AgBiP2S6 in P-1, (01-1) surface, ending in S over S and 2 S, from the bulk band edges by HSE → CBM depth below vacuum 4.53 eV
CaTi₂F₁₀(100) surface in C2, terminated by 2 F, with CaTi₂F₆ beneath, from the bulk band edges by r²SCAN → ionization potential 10.41 eV
chalcopyrite ZnSiSb₂(101) surface, terminated by half a layer of Sb, with Zn, Sb and Si beneath, from the bulk band edges by r2SCAN+rVV10 → ionization potential 4.42 eV
α-germanium monosulfide(101) surface, terminated by half a layer of Ge, with Ge and S beneath, from the bulk band edges by HSE → ionization potential 5.26 eV [experiment: GeS (orthorhombic layered, Pnma): ionisation energy 5.74 eV (XPS)]
Sc3In in Pm-3m, (111) surface, ending in Sc3In over Sc3In by r²SCAN → work function 3.82 eV
TiGe in Pnma, (210) surface, ending in Ge over Ti by r²SCAN → surface energy σ 1.13 J/m^2
Ba5Sr4In4 in I4/m, (001) surface, ending in Ba5Sr4In4 over Ba5Sr4In4 by r²SCAN → vertical relaxation of surface indium (negative towards the centre of the slab) -0.21 angstrom, vertical relaxation of surface strontium (negative towards the centre of the slab) -0.19 angstrom
PtRhTe4 in P2/m, (10-1) surface, ending in Te over Pt and, on the other side, ending in Te over Rh by r2SCAN+rVV10 → averaged surface energy E_surf 0.69 J/m^2, half the trace of the mean surface stress tensor (tensile positive) 0.7 N/m
Cu2AlBSe4 in I-4, Al on B's site, in the growth that favours it most by r2SCAN with HSE06 band edges → defect formation energy of the 0 charge state for EF at the valence band edge 0.05 eV, defect formation energy of the -2 charge state for EF at the valence band edge 5.79 eV
MoAl₁₂(110) surface in Im3̄, terminated by half a layer of Al, with 2 Al and 2 Al beneath by r²SCAN → surface energy σ 1.18 J/m^2
MgAl₂TiO₆ in R3, titanium-on-aluminum antisite defect (TiAl), on the 3a site, fractional coordinates 0, 0, 0.21 by HSE → (+1/0) thermodynamic transition level above the valence band edge 4.15 eV, (+1/0) thermodynamic transition level below the conduction band edge 1.09 eV, (0/−1) thermodynamic transition level above the valence band edge 4.32 eV, (0/−1) thermodynamic transition level below the conduction band edge 0.92 eV
Zr2Pt2GaSb in I-42d, Zr vacancy, in the growth that favours it most by r2SCAN with HSE06 band edges → defect formation energy of the -2 charge state for EF at the valence band edge 4.35 eV, defect formation energy of the -3 charge state for EF at the valence band edge 5.13 eV, defect formation energy of the -4 charge state for EF at the valence band edge 6.08 eV
ordered ZnTe₀.₅Se₀.₅ in P4̄m2, zinc-site nickel (NiZn) by HSE → (0/−1) thermodynamic transition level above the valence band edge 1.40 eV, (0/−1) thermodynamic transition level below the conduction band edge 0.59 eV
C40 chromium disilicide(101̄1) surface, Si-terminated, with CrSi beneath, from the bulk band edges by HSE → CBM depth below vacuum 3.43 eV
Ca2PdPt3Ge4 in P-4m2, (001) surface, ending in Ge over PdPt by r²SCAN → work function 4.54 eV
SmRu2Ge2 in I4/mmm, (001) surface, ending in Sm over Ge and, on the other side, ending in Ge over 2 Ru by r²SCAN → averaged surface energy E_surf 1.36 J/m^2, half the trace of the mean surface stress tensor (tensile positive) 0.2 N/m
ordered Hf₀.₅Zr₀.₅O₂ in Pc, aluminum–silicon defect pair (AlHf–SiHf), alloy in an ordered configuration by r²SCAN → binding energy (isolated defects minus complex) for Al_Hf⁰ + Si_Hf⁰ ⇌ (Al_Hf-Si_Hf)⁰ 0.75 eV, binding energy (isolated defects minus complex) for Al_Hf⁻¹ + Si_Hf⁰ ⇌ (Al_Hf-Si_Hf)⁻¹ 0.78 eV
4H-SiC in P63mc, Si on C's site next to Si on C's site by HSE → magnetic moment (q = +2) 0 μ_B, magnetic moment (q = +1) 1 μ_B, magnetic moment (q = 0) 0 μ_B
zinc-blende aluminum arsenide in F4̄3m, beryllium–silicon defect pair (BeAl–SiAl) by HSE → binding energy (isolated defects minus complex) for EF at the VBM 0.36 eV, binding energy (isolated defects minus complex) for EF at midgap 0.36 eV, binding energy (isolated defects minus complex) for EF at the CBM 0.36 eV, binding energy (isolated defects minus complex) for neutral defects 2.46 eV
spinel cadmium ferrite(311) surface in Fd3̄m, terminated by half a layer of O, with O beneath, from the bulk band edges by HSE → CBM depth below vacuum 3.03 eV
Ag₂Cu₂TeO₆(001) surface in C2/m, terminated by half a layer of Ag, with 2 O beneath by r²SCAN → vertical relaxation of surface silver (negative towards the centre of the slab) -0.70 angstrom
strontium orthostannate (Sr₂SnO₄) in Cmce, (110) face, O-terminated, with O and Sr beneath, from the bulk band edges by r²SCAN → ionization potential 5.93 eV
strontium stannate (SrSnO₃) in Imma, (011) face, terminated by half a layer of O, with Sr beneath, from the bulk band edges by r²SCAN → CBM depth below vacuum 2.70 eV
Er₅Au₂Sb(001) surface in I4/mcm, terminated by 2 Er, with ErAu₂ beneath by r²SCAN → work function 3.04 eV